Simulation summary

At the rev-vdW-DF2 level, MgNi3C (Pm-3m) shows a spin contribution to the Ni magnetic moment of 0.00 Bohr magnetons.

According to GGA-PBE, Ga4SnSe7 (Pc) has a theoretical bandgap of 1.55 eV. Experiment gives it a band gap of 2.55 eV (monoclinic, single crystal).

According to B3LYP, Ni3(BO3)2 (Pnnm) has a theoretical Eg (direct) of 4.72 eV.

According to MS2, TiFe (Pm-3m) has a sound velocity, longitudinal of 7.50 km/s, a transverse sound velocity vt of 4.43 km/s and a ΘD of 625 K. Measurements on TiFe (Pm-3m) find a Debye temperature of 529 K (CsCl type, Mossbauer lattice temperature from 78-295 K slope, bare Fe atom mass assumed, 57Fe Mossbauer recoil-free fraction).

At the r²SCAN level, TaPt3 (P2_1/m) shows a ΔHf of -0.77 eV per atom.

According to LDA, K2AgVS4 (Fddd) has an a of 5.603 Å, a b of 12.464 Å and a c-axis length of 21.412 Å. Measurements on it find a = 5.807, b = 12.939, c = 22.296 Å (diffraction, on the paper's own axes).

At the BEEF-vdW level, Bi12GeO20 (I23) shows a theoretical bandgap of 2.57 eV. As measured, it has a band gap of 3.25 eV (optical).

According to r2SCAN+rVV10, AlSb (F-43m) has an orientation-averaged shear modulus G of 32.3 GPa, an isotropic Young's modulus of 81.5 GPa, an effective isotropic Poisson ratio of 0.263, a C11 of 87.2 GPa, a C12 of 42.4 GPa and a C13 of 42.4 GPa. Measurements on it find a shear modulus of 32.5 GPa (isotropic average), a Young's modulus of 83 GPa (polycrystal, 298 K), a Poisson's ratio of 0.33 (zincblende), a C11 of 89.4 GPa (300 K) and a C12 of 44.27 GPa (single crystal, 300 K).

According to revTPSS, CsVO3 (Pbcm) has an atomic volume of 20.2 Å3/atom. In the lab, it shows a volume of 19.11 Å³/atom (diffraction).

At the B3LYP level, NASICON-type RbTi2(PO4)3 shows a C33 of 238 GPa, a C44 of 83.8 GPa and a C66 of 54.5 GPa.

According to r2SCANh, chalcopyrite-type ZnGeP2 has an a of 5.446 Å and a c-axis length of 10.705 Å. As measured, ZnGeP2 (I-42d) has a = 5.467, c = 10.715 Å (chalcopyrite).

According to G0W0@HSE06, inverse spinel MgFe2O4 (Imma) (r2SCAN+U relaxed structure) has a theoretical Eg (direct) of 4.12 eV.